DFT results

optB88-vdW predicts that Pb₃S₂Se in Immm, orthorhombic (-1.5% uniaxial deformation along [100]) has an energy relative to the unstrained cell of 1.208 meV/atom and a uniaxial stress, positive in tension of -0.907 GPa. PET-MAD-S 1.6 (machine-learned potential) gives Sr2TiNbO6 in P4/mmm (+1.5% biaxial strain in the (001) plane, other dimensions held) an energy relative to the unstrained cell of 7.385 meV/atom and a mean in-plane stress, positive in tension of 6.042 GPa. HSE06 predicts that WZ indium phosphide has a computed smallest direct gap of 1.284 eV. When InP (P63mc) is measured, the band gap is 1.42 eV (nanostructure, 300 K, photoluminescence). CHGNet 0.3.0 (machine-learned potential) predicts that a sheet of zirconium disulfide (remark: without LO-TO splitting) has a highest zone-center phonon frequency of 301 cm⁻¹. PET-OMat-S (machine-learned potential) gives Mg₂PCl in P4̄m2, tetragonal (remark: without LO-TO splitting) a highest zone-center phonon frequency of 371 cm⁻¹. vdW-DF-C09 gives Zn₂GaAl₃O₈ in Cm, monoclinic (remark: doubtful: it includes the strain energy of another functional's geometry) a formation energy of -2.45 eV per atom. PBE gives GeSc₂Te₄ in I4̄m2, tetragonal a lowest optical phonon at the zone centre (negative if imaginary) of -38.12 cm⁻¹. r²SCAN gives Mo4SeTe7 in P3m1 (+1% biaxial strain in the (0001) plane) (remark: doubtful) a mean electron effective mass of 0.77 electron masses. PBEsol gives PdAu₂InSn in P3m1, trigonal (fixed CoAu₂InSn cell) a computed band gap of 0.00 eV. SevenNet-0 (machine-learned potential) predicts that hexagonal close-packed aluminum (remark: without LO-TO splitting) has a highest zone-center phonon frequency of 230 cm⁻¹. GW (G0W0 from PBE) predicts that W2SSe3 in P3m1 has a computed band gap of 1.19 eV. LDA gives Mn₂RuCo in Pmmm, orthorhombic a volume of 11.2 Å³ per atom.